{"formula": "Rb2PdC2", "sg": "No. 58", "xc": "r2SCAN+rVV10", "average volume per atom [Å3/atom]": 26, "expt.": "Rb2PdC2 (P-3m1): volume 26.30 Å³/atom (diffraction)"}
{"formula": "ZnAl2As4", "sg": "No. 4", "xc": "r²SCAN", "average volume per atom [Å3/atom]": 23}
{"formula": "α-cristobalite silicon(IV) oxide", "xc": "r²SCAN", "average volume per atom [Å3/atom]": 14, "expt.": "volume 14.27 Å³/atom (diffraction)"}
{"formula": "CuI3", "sg": "R-3m", "xc": "r2SCAN+D4", "average volume per atom [Å3/atom]": 38}
{"formula": "Th3Ni3Sb4", "sg": "No. 220", "xc": "r²SCAN", "average volume per atom [Å3/atom]": 22}
{"formula": "Li4MgGa", "sg": "No. 191", "xc": "r²SCAN", "average volume per atom [Å3/atom]": 17}
{"formula": "MgRh2Sn", "sg": "No. 225", "xc": "PBEsol", "average volume per atom [Å3/atom]": 15}
{"formula": "Re3BeAlSi4", "sg": "Imm2", "xc": "HSE06", "average volume per atom [Å3/atom]": 13}
{"formula": "LuNiSn4", "sg": "No. 63", "xc": "r²SCAN", "average volume per atom [Å3/atom]": 23}
{"formula": "LiPt2Cu", "sg": "No. 160", "xc": "r²SCAN", "average volume per atom [Å3/atom]": 14}
{"formula": "Sn(NH3)Br2", "sg": "No. 8", "xc": "r2SCAN+rVV10", "average volume per atom [Å3/atom]": 19}
{"formula": "La2MgZrO6", "sg": "No. 14", "xc": "r²SCAN", "average volume per atom [Å3/atom]": 13}